First-principles data

formula & space group & theory & remark & calculated band gap [eV] & observed \\
\hline
hexagonal SiS$_2$ & P6$_3$mc, hexagonal & HSE06+D3 & - & 2.08 & - \\
orthorhombic MgZn$_2$Se$_3$ & Cmc2$_1$, orthorhombic & an optimally tuned hybrid with spin-orbit coupling & - & 3.66 & - \\
orthorhombic Li$_3$CuS$_2$ & Ibam, orthorhombic & rev-vdW-DF2 & - & 2.03 & - \\
Ga2GeO4 & Ama2 & DFT-r2SCAN & - & 3.86 & - \\
Ca2UO5 & P21/c & DFT-r2SCAN & - & 2.37 & - \\
ZnAlSbTe & R3m & G0W0 with spin-orbit coupling & - & 2.06 & - \\
BaZnAsF & P4/nmm & G0W0 with spin-orbit coupling & - & 1.20 & - \\
FeTi2O5 & Cmcm & DFT-HSE06 & - & 1.81 & - \\
zinc-blende CdSe & - & r2SCAN+rVV10 & - & 1.02 & band gap = 1.7 eV (sphalerite, 300 K, direct) \\
trigonal In$_2$Sb$_2$Te$_5$ & P$\bar{3}$m1, trigonal & r2SCAN+rVV10 & - & 0.00 & - \\
cubic ZnBe$_3$Se$_4$ & P$\bar{4}$3m, cubic & DD-r2SCANH with spin-orbit coupling & - & 3.93 & - \\
orthorhombic CsSmSiS$_4$ & P2$_1$2$_1$2$_1$, orthorhombic & DFT-HSE06 & 4f levels left out & 3.82 & - \\
orthorhombic ZnGeAsP & I2$_1$2$_1$2$_1$, orthorhombic & DFT-HSE06 & - & 1.65 & - \\
Na2Mg2(SO4)3 & P213 & DFT-HSE06 & - & 6.94 & - \\
Bi3InS6 & P21/m & optB86b-vdW & - & 1.23 & - \\
rhombohedral HgInPSe & R3m, rhombohedral & DFT-HSE06 & - & 0.64 & - \\
SrZrSi2O7 & P21/c & DFT-HSE06 & - & 6.76 & - \\
beta-CdIn$_2$Se$_4$ & I$\bar{4}$, tetragonal & HSE06+D3 & - & 1.88 & band gap = 1.3 eV (β, indirect, absorption edge) \\
monoclinic Cu$_2$ZnSiTeSe$_3$ & Cm, monoclinic & r2SCANh & - & 1.32 & - \\
YBi2O4I & P4/mmm & DFT-HSE06 & - & 2.29 & - \\
orthorhombic HfTiN & Pmn2$_1$, orthorhombic & DFT-r2SCAN & - & 0.00 & - \\
orthorhombic ordered Mg$_{0.5}$Zn$_{0.5}$S & Pna2$_1$, orthorhombic & DD-RSH-CAM with spin-orbit coupling & - & 4.88 & - \\
rhombohedral BaZr(BO$_3$)$_2$ & R$\bar{3}$c, rhombohedral & DFT-HSE06 & - & 6.04 & - \\
rock-salt YN & Fm$\bar{3}$m, cubic & DFT-HSE06 & - & 1.10 & band gap = 1.5 eV \\
LiGaO2 & Pna21 & DFT-HSE06 & - & 5.09 & band gap = 5.6 eV (powder, optical band gap) \\
tetragonal ordered Mg$_{0.5}$Hg$_{0.5}$Se & I$\bar{4}$2d, tetragonal & DFT-HSE06 & - & 1.66 & - \\
LuHf4N5 & R-3m & DFT-r2SCAN & - & 0.00 & - \\
orthorhombic ZrTa$_2$C & Cmmm, orthorhombic & DFT-r2SCAN & - & 0.00 & - \\
MgHg3Te4 & P-43m & DFT-r2SCAN & - & 0.35 & - \\
Cu2SiSe3 & Cc & an optimally tuned hybrid with spin-orbit coupling & - & 1.61 & - \\
Hg2CdZnS4 & I-42m & r2SCAN+rVV10 & - & 0.75 & - \\
tetragonal Al$_2$BiAs & P$\bar{4}$m2, tetragonal & DFT-HSE06 & - & 0.79 & - \\